DFT results

* HfTiB2 (R-3m): PET-OMAD-S (machine-learned potential) polycrystalline shear modulus in the Voigt-Reuss-Hill approximation 78.01 GPa, isotropic Young's modulus in the Voigt–Reuss–Hill (VRH) scheme 199.8 GPa, elastic stiffness c11 251.1 GPa, elastic stiffness c12 69.82 GPa, elastic stiffness c13 130.3 GPa, elastic stiffness c33 201.5 GPa
* MgZnSSe (P3m1), +1.6% uniaxial strain along [0001]: PET-OMAD-S (machine-learned potential) strain energy per atom 1.438 meV per atom, tension-positive uniaxial stress 1.319 GPa
* monoclinic Ti3SrBa2O9 (Pm), +2.4% biaxial strain parallel to (001): r2SCAN+rVV10 (remark: doubtful) directional harmonic mean hole mass ⟨1/mh*⟩⁻¹ 1.246 mₑ
* trigonal Zn2MgS3 (P3m1): DFT-PBEsol (remark: doubtful: it includes the strain energy of another functional's geometry) formation energy from the elements -0.99 eV per atom
* tetragonal La2MgO4 (I4/mmm), -0.8% biaxial strain parallel to (001): DFT-PBEsol V/N 13.2 Å³ per atom
* cubic ordered CdSe0.25S0.75 (P-43m): DFT-PBEsol Hill-averaged Poisson ratio 0.370, longitudinal sound speed in the polycrystalline material 4.011 km s⁻¹, polycrystalline transverse sound velocity 1.823 km s⁻¹, θD^el 207.6 K
* orthorhombic Bi2ZnBa2 (Ibam), -1.5% biaxial strain parallel to (010): DFT-PBE V/N 37.7 Å³ per atom [experiment: unstrained Bi2ZnBa2 (Ibam): volume 36.96 Å³/atom (200 K, diffraction)]
* Si2GeSn (Cm), +1% biaxial strain in the (001) plane, other dimensions held: DFT-PBEsol mean nearest-neighbour (NN) spacing 2.447 Å, shortest Ge–X distance (X in the first shell) 2.391 Å, longest Ge bond length in the first coordination shell 2.655 Å
* cubic In (Pm-3m): DFT-PBEsol DOS near EF (about ±0.2 eV) 0.525 states/eV per atom, mean Fermi speed 13.82 10⁵ m/s
* WMo3S4Se4 (P3m1): r2SCAN+D3(BJ) V/N 19.1 Å³ per atom
* trigonal ordered WS1.75Te0.25 (P3m1): PET-OMAD-S+D3(BJ) (machine-learned potential) polycrystalline shear modulus in the Voigt-Reuss-Hill approximation 52.47 GPa, isotropic Young's modulus in the Voigt–Reuss–Hill (VRH) scheme 129.1 GPa, elastic stiffness c11 241.8 GPa, elastic stiffness c12 62.63 GPa, elastic stiffness c13 22.29 GPa, elastic stiffness c33 99.77 GPa
* PbO, 2D form, +1% uniaxial strain along the shortest lattice vector: DFT-PBEsol strain energy per atom -0.032 meV per atom, 2D uniaxial stress σ (positive in tension) -0.020 N/m
* tetragonal SnPbTl2I6 (P4/mmm): DFT-PBE mass density 4.979 g/cm³, mean nearest-neighbour (NN) spacing 3.365 Å, lattice constant a 6.296 Å, cell parameter along the c axis 12.59 Å, ⟨dNN⟩ (Tl site, 12-fold coordination) 4.454 Å
* cubic ordered MgTe0.75Se0.25 (P-43m): PET-OMat-S+D3(BJ) (machine-learned potential) longitudinal sound speed in the polycrystalline material 3.840 km s⁻¹, polycrystalline transverse sound velocity 1.712 km s⁻¹, θD^el 182.9 K
* ScBiTi2O6 (R3): MACE-MPA-0 (machine-learned potential) bulk modulus K 156 GPa
* NiAs-type TiAs, starting from the NiAs-type structure: DFT (LDA) (remark: doubtful: it includes the strain energy of another functional's geometry) energy relative to the P63/mmc phase 29.90 meV per atom